Simulation summary

compound & symmetry & functional & result & experiment \\
\hline
BaPdSb & P63/mmc & DFT (r2SCAN) & shear modulus 21 GPa; Young's modulus 57 GPa & - \\
double perovskite Ca$_{2}$AlTaO$_{6}$ & - & DFT (r2SCAN) & bulk modulus 192 GPa & - \\
Cs$_{2}$PaF$_{7}$ & Pmmn & DFT (r2SCAN) & net magnetic moment 0.00 μB/atom & - \\
LuCmO$_{3}$ & Cm & hybrid DFT (HSE06) & computed least direct gap 4.70 eV & - \\
Li$_{2}$NiFe$_{2}$O$_{5}$ & C2/m & r2SCAN+U & density 4.82 g/cm³; energy above competing phases 17 meV/atom & - \\
Cu5F14 & P-1 & DFT (r2SCAN) & largest atomic moment 1.14 μB; magnetisation 0.05 T & - \\
LuMn$_{5}$Bi$_{6}$ & P$\bar{3}$1m & DFT (r2SCAN) & net magnetic moment 1.68 μB/atom & - \\
GeS2 & I-42d & r2SCANh & computed least direct gap 3.86 eV; density 3.14 g/cm³; energy above competing phases 11 meV/atom & GeS2 (orthorhombic, Fdd2): density 2.94 g/cm³ (single crystal) \\
ScAl$_{2}$CON & R$\bar{3}$m & DFT (r2SCAN) & net magnetic moment 0.00 μB/atom & - \\
orthorhombic TbNi2Al5 & Immm, no. 71 & DFT (r2SCAN) & shear modulus 68 GPa; Young's modulus 169 GPa & - \\
LaNb$_{6}$Se$_{8}$ & R$\bar{3}$ & DFT (PBE) & net magnetic moment 0.00 μB/atom & - \\
RbAu$_{4}$InS$_{4}$ & F222 & r2SCAN+rVV10 & formation energy -0.34 eV/atom & - \\
MoBr3 & C2/m & rev-vdW-DF2 & volume 26.4 Å³/atom & MoBr3 (Pmmn): volume 28.53 Å³/atom (diffraction) \\
Tm$_{6}$AuBi$_{2}$ & P$\bar{6}$2m & DFT (r2SCAN) & volume 27.2 Å³/atom & - \\
NaCo2O4 & C2/m & DFT (r2SCAN) & volume 10.5 Å³/atom & - \\
Zr$_{3}$OsPt$_{2}$Sn$_{3}$ & P$\bar{6}$2m & DFT (PBE) & computed band gap 0.00 eV & - \\